Calculated properties

Crystal & Symmetry & Functional & Remark & Result & experiment \\
\hline
Au1 F4 Na1 & I4/mcm & r2SCAN & - & G 20.3 GPa; Young's modulus 52 GPa & - \\
Au2 Ba1 P4 & Fddd & r2SCAN & - & G 16 GPa; Young's modulus 42 GPa & - \\
F3 O1 Os1 & Cc & r2SCAN+rVV10 & - & calculated density 7.19 g/cm³; ΔE vs. competing phases 21 meV/atom; cohesion energy 4.57 eV per atom & - \\
Ir1 Ni1 O5 Sr2 & P4/mmm & r2SCAN & - & atomic volume 13.1 Å³ per atom & - \\
rhombohedral CaUO₄ & - & r2SCAN+U & - & calculated density 7.43 g/cm³; ΔE vs. competing phases -122 meV/atom & density = 7.45 g/cm³ \\
double perovskite Sr₂MgMoO₆ & I4/m & r2SCAN+rVV10 & - & calculated density 5.34 g/cm³; ΔE vs. competing phases -47 meV/atom; cohesion energy 5.84 eV per atom & - \\
Cs1 Cu1 O1 & Cmcm & PBE & - & atomic volume 27.4 Å³ per atom & volume = 25.60 Å³/atom (diffraction) \\
Cl6 Fe1 Li1 Mn1 & C2 & r2SCAN+U & - & atomic volume 20.7 Å³ per atom & - \\
B2 O3 & C2 & DD-r2SCANH & - & calculated band gap 12.83 eV & B2 O3 (α, hexagonal, P3121): band gap = 9.0 eV \\
Be3 C2 Mg1 & P4/nmm & r2SCAN+rVV10 & - & heat of formation -0.12 eV per atom & - \\
Mo₂Co₃Si Laves phase & - & r2SCAN & the magnetic order is undecided & maximum atomic magnetic moment μ_max 0.71 μ_B; magnetization 0.11 T; magnitude of the spin polarization at the Fermi level 19 %; ferromagnetic stabilization energy relative to the lowest competing magnetic order -1 meV per magnetic atom & - \\
Br6 K1 Ta1 & F-43m & r2SCAN+rVV10 & - & net magnetization 0.00 μ_B/atom & - \\